First-principles data

Calculations on the (001) facet of tetragonal Pd4Se (P-42_1c) (8.5 Å thick film) with LDA yield a work function of 5.14 eV. Calculations on trigonal ordered Sn0.125Ge0.625Si0.25 (P3m1) with GFN1-xTB (tight binding) yield a density of states within about 0.4 eV of the Fermi level of 0.125 states/eV per atom. Calculations on the (001) facet of B20 MnSi (P2_13) (6.8 Å thick film) with GGA-PBEsol yield a work function of 4.37 eV. With GFN1-xTB (tight binding), we obtain for Ge2SiC (Pmm2) (remark: doubtful: the cell's symmetry or starting geometry may have kept it from a lower structure) a density of states within about 0.4 eV of the Fermi level of 0.238 states/eV per atom. Calculations on a neutral Ca vacancy in orthorhombic CaSO4 (Pmn2_1) (24 atoms/cell) with GGA-PBEsol yield a net spin moment of the cell of 2 μB and a largest spin moment on one atom of 0.242 μB. With revPBE+D3(BJ), we obtain for the (010) facet of orthorhombic CdHg2Te3 (Imm2) (13.8 Å thick film) (remark: doubtful: the reference from which the result counts may be unsound) a surface energy of 0.42 J/m². Calculations on the (110) facet of zinc-blende GaSb (12.8 Å thick film) with SCAN (remark: doubtful: it includes the strain energy of another functional's geometry) yield a surface energy of 0.59 J/m². With r²SCAN, we obtain for the (110) facet of rutile-type SiO2 (6.0 Å thick film) a calculated smallest direct gap of 5.079 eV. When bulk SiO2 (P42/mnm) is measured, the optical gap is 8.75 eV (single crystal, 290 K, optical absorption threshold). With SevenNet-l3i5 (machine-learned potential), we obtain for orthorhombic ordered Zr0.5Ti0.5Si (Pmc2_1) a lowest optical phonon at the zone centre (negative if imaginary) of 134.5 cm⁻¹. With LDA+SOC, we obtain for orthorhombic Y3SeS2 (Immm) a density of states within about 0.4 eV of the Fermi level of 0.441 states/eV per atom. With PET-OMat-S (machine-learned potential), we obtain for the (10-10) surface of Sn2CGe (P63mc) (13.5 Å film) a surface energy of 0.38 J/m². With GGA-PBEsol, we obtain for a nanosheet of TaMoS4 a density of states within about 0.4 eV of the Fermi level of 0.430 states/eV per atom. With PBE+D3(BJ), we obtain for an As-on-S substitution in Janus SnSSe (1 out of 9) a lattice constant a of 3.793 Å, a lattice constant c of 5.660 Å, a mean distance from the doped site to its 3 nearest neighbours of 2.731 Å and a change in volume per atom of -2.127 %. Calculations on a nanosheet of monoclinic ordered Sn0.5Ge0.5Bi2Te4 (C2/m) (2-layer stack) with rev-vdW-DF2 yield a calculated band gap of 0.56 eV. Calculations on a neutral As vacancy (site 1 of 2) in trigonal Al3PAs2 (P3m1) (54 atoms/cell) with RPBE (remark: doubtful) yield a calculated widest gap near the Fermi level of 0.826 eV. Calculations on sinoite (Si2N2O) with GGA-PBE yield a density of 2.730 g/cm³, a mean distance to the nearest neighbour of 1.677 Å, a lattice constant a of 8.966 Å, a lattice constant b of 5.550 Å, a lattice constant c of 4.898 Å and a mean distance from Si to its 4 nearest neighbours of 1.714 Å. Experiment gives Si2N2O (Cmc21) a density of 2.84 g/cm³ (sinoite) and a = 8.891, b = 5.478, c = 4.83 Å (diffraction, on the paper's own axes).